DFT results

formula  symmetry  case  theory  result  expt.
TiPdGe  P$\bar{6}$2m  -  DFT (r2SCAN)  lattice parameter along the a axis 6.594 Å; lattice constant c 3.715 Å; mass per unit volume 8.080 g/cm³; average nearest-neighbor distance 2.562 Å  a = 6.603, c = 3.7 Å (X-ray diffraction)
VWIrCu  Pmmm  -  DFT (r2SCAN)  intrinsic resistivity at 300 K 15.5 μΩ cm  -
perovskite YGaO3  Pnma  -  DFT-PBEsol  electron effective mass 0.46 m₀  -
Au$_8$Sn  I4/mmm  -  DFT (LDA)  theoretical band-gap energy 0.00 eV  -
ZrGeO$_4$  Cmmm  -  DFT-PBEsol  volume 11.1 A^3/atom  ZrGeO4 (I41/a): volume 10.41 Å³/atom (diffraction)
Pb$_5$Ge$_2$S$_5$Se$_2$  R3m  on the lattice of Pb5Sn2S5Se2  hybrid DFT (HSE06)  theoretical smallest valence-to-conduction band gap at the same k-point 1.028 eV  -
HfZrPb  P4/nmm  -  HSEsol  volume 22.8 A^3/atom  -
Zr$_2$N  I4$_1$/amd  +1.5% biaxial strain in the (001) plane  DFT-PBEsol  N(E) within ~0.2 eV of E$_F$ 0.451 states/eV per atom; elastic strain energy 8.234 meV per atom; mean in-plane stress (negative in compression) 5.266 GPa  -